Calculated properties

With DFT (PBEsol), we obtain for lanthanum lutetium oxide (space group P3m1, #156) (-0.75% biaxial strain in the (0001) plane) (remark: without LO-TO splitting) a highest-frequency Γ mode without LO–TO splitting of 526 cm⁻¹.

Calculations on rhombohedral germanium selenide with AM05 (remark: without LO-TO splitting) yield a highest-frequency Γ mode without LO–TO splitting of 135 cm⁻¹. Experimentally, GeSe (gamma, hexagonal layered, P63mc) has a highest zone-centre phonon of 269 cm⁻¹ (Raman spectroscopy).

With SevenNet-l3i5 (machine-learned potential), we obtain for GeSb₂Se₄ (space group I4̄m2, #119) (remark: without LO-TO splitting) a highest-frequency Γ mode without LO–TO splitting of 144 cm⁻¹.

Calculations on TiSnS₃Se (space group P3m1, #156) (+2.4% biaxial strain in the (0001) plane, other dimensions held) with MACE-MPA-0+D3(BJ) (machine-learned potential) (remark: without LO-TO splitting) yield a highest-frequency Γ mode without LO–TO splitting of 337 cm⁻¹.

Calculations on SiGe (space group Ama2, #40) (+0.8% uniaxial strain along [100]) with GFN1-xTB (tight binding) (remark: without LO-TO splitting) yield a highest-frequency Γ mode without LO–TO splitting of 424 cm⁻¹. Experimentally, Si0.5Ge0.5 (diamond-type random alloy, Fd-3m) has a highest zone-centre phonon of 490 cm⁻¹ (film, 300 K, Raman scattering).

With PBE+D3(BJ), we obtain for NaH2N (space group P42/ncm) (remark: without LO-TO splitting) a highest-frequency Γ mode without LO–TO splitting of 3291 cm⁻¹. In the lab, NaH2N (Fddd) shows a highest zone-centre phonon of 3258 cm⁻¹ (powder, 295 K, Raman spectroscopy).

Calculations on PtS (space group P42/mmc) (-0.75% biaxial strain in the (001) plane) with GFN1-xTB (tight binding) (remark: doubtful: it relaxed to a cell whose proportions differ from the given one's by over 8%; without LO-TO splitting) yield a highest-frequency Γ mode without LO–TO splitting of 369 cm⁻¹.

Calculations on ScInN₂ (space group C2/m, #12) with PET-OMAD-S (machine-learned potential) (remark: without LO-TO splitting) yield a highest-frequency Γ mode without LO–TO splitting of 587 cm⁻¹.

Calculations on Ge₅Si₇ (space group Cm, #8) with GFN1-xTB (tight binding) (remark: without LO-TO splitting) yield a highest-frequency Γ mode without LO–TO splitting of 432 cm⁻¹.

Calculations on a sheet of PtSe2 (on the lattice of ZrSe2) with PW91 (remark: without LO-TO splitting) yield a highest-frequency Γ mode without LO–TO splitting of 221 cm⁻¹.

With MACE-MPA-0 (machine-learned potential), we obtain for In2AlAs2Sb (space group P3m1) (remark: without LO-TO splitting) a highest-frequency Γ mode without LO–TO splitting of 317 cm⁻¹.

With MACE-MPA-0 (machine-learned potential), we obtain for ScAlN₂ (space group P4/mmm, #123) (+0.8% biaxial strain in the (110) plane) (remark: without LO-TO splitting) a highest-frequency Γ mode without LO–TO splitting of 537 cm⁻¹.

With PET-MAD-S 1.6 (machine-learned potential), we obtain for BaSnN₃ (space group Pm3̄m, #221) (at 3 GPa) (remark: without LO-TO splitting) a highest-frequency Γ mode without LO–TO splitting of 685 cm⁻¹.

With DFT (PBE), we obtain for RhNiAl2 (space group P4/mmm) (remark: without LO-TO splitting) a highest-frequency Γ mode without LO–TO splitting of 384 cm⁻¹.

Calculations on InGaAlP₃ (space group P3m1, #156) (-0.75% uniaxial strain along [1-100]) with PET-OMAD-S (machine-learned potential) (remark: without LO-TO splitting) yield a highest-frequency Γ mode without LO–TO splitting of 427 cm⁻¹.

With PET-OMat-S+D3(BJ) (machine-learned potential), we obtain for In₃GaSe₃S (space group P3m1, #156) (+1.2% biaxial strain in the (0001) plane) (remark: without LO-TO splitting) a highest-frequency Γ mode without LO–TO splitting of 269 cm⁻¹.

Calculations on Ga4TeSeS2 (space group P3m1) with PBE+D3(BJ) (remark: without LO-TO splitting) yield a highest-frequency Γ mode without LO–TO splitting of 328 cm⁻¹.

With PET-OMat-S (machine-learned potential), we obtain for YMnAl (space group P4/nmm, #129) (on the lattice of YMnSi) (remark: without LO-TO splitting) a highest-frequency Γ mode without LO–TO splitting of 356 cm⁻¹.

With SevenNet-l3i5 (machine-learned potential), we obtain for a 2D form of molybdenum disulfide (-1.6% uniaxial strain in its plane, at right angles to a shortest lattice vector) (remark: without LO-TO splitting) a highest-frequency Γ mode without LO–TO splitting of 470 cm⁻¹.

With PET-OMAD-S (machine-learned potential), we obtain for a 2D form of TiSnSSe₃ (remark: without LO-TO splitting) a highest-frequency Γ mode without LO–TO splitting of 322 cm⁻¹.

Calculations on GaAlSb₂ (space group R3m, #160) with MACE-MPA-0 (machine-learned potential) (remark: without LO-TO splitting) yield a highest-frequency Γ mode without LO–TO splitting of 281 cm⁻¹.

With MACE-MPA-0+D3(BJ) (machine-learned potential), we obtain for ScPb₂TaO₆ (space group P4/mmm, #123) (remark: without LO-TO splitting) a highest-frequency Γ mode without LO–TO splitting of 754 cm⁻¹. In experiments on ScPb2TaO6 (Fm-3m), the highest zone-centre phonon is 823 cm⁻¹ (single crystal, Raman scattering).

Calculations on In3GaN4 (space group Pm) (+1.2% shear strain between [010] and [100]) with GFN1-xTB (tight binding) (remark: without LO-TO splitting) yield a highest-frequency Γ mode without LO–TO splitting of 446 cm⁻¹.

Calculations on Li₂AuSn (space group F4̄3m, #216) with DFT (PBEsol) (remark: without LO-TO splitting) yield a highest-frequency Γ mode without LO–TO splitting of 345 cm⁻¹.

With DFT (PBEsol), we obtain for Ca₃SiTe (space group P6̄m2, #187) (remark: without LO-TO splitting) a highest-frequency Γ mode without LO–TO splitting of 328 cm⁻¹.

Calculations on half-Heusler TaFeSb (space group F-43m) with MACE-MPA-0+D3(BJ) (machine-learned potential) (remark: without LO-TO splitting) yield a highest-frequency Γ mode without LO–TO splitting of 207 cm⁻¹.

With DFT (PBEsol), we obtain for IGZO (space group R3m, #160) (+2.4% biaxial strain in the (0001) plane) (remark: without LO-TO splitting) a highest-frequency Γ mode without LO–TO splitting of 624 cm⁻¹.

Calculations on Cd₂SeTe (space group P3m1, #156) (+1.6% biaxial strain in the (0001) plane) with PET-OMat-S (machine-learned potential) (remark: without LO-TO splitting) yield a highest-frequency Γ mode without LO–TO splitting of 160 cm⁻¹.

With MACE-MPA-0+D3(BJ) (machine-learned potential), we obtain for β-indium monoselenide (+1% biaxial strain in the (0001) plane) (remark: without LO-TO splitting) a highest-frequency Γ mode without LO–TO splitting of 217 cm⁻¹. Experiment gives unstrained InSe (P63/mmc) a highest zone-centre phonon of 226.7 cm⁻¹ (single crystal, Raman).

With EAM (force field), we obtain for Fe₂CoPt (space group P6̄m2, #187) (remark: without LO-TO splitting) a highest-frequency Γ mode without LO–TO splitting of 299 cm⁻¹.

With MACE-MPA-0 (machine-learned potential), we obtain for LiAg2Al (space group P4/mmm) (+1.5% biaxial strain in the (001) plane) (remark: without LO-TO splitting) a highest-frequency Γ mode without LO–TO splitting of 326 cm⁻¹.

With MACE-MPA-0 (machine-learned potential), we obtain for lanthanum oxysulfide (space group P3̄m1, #164) (on the lattice of Ho2O2S) (remark: without LO-TO splitting) a highest-frequency Γ mode without LO–TO splitting of 452 cm⁻¹.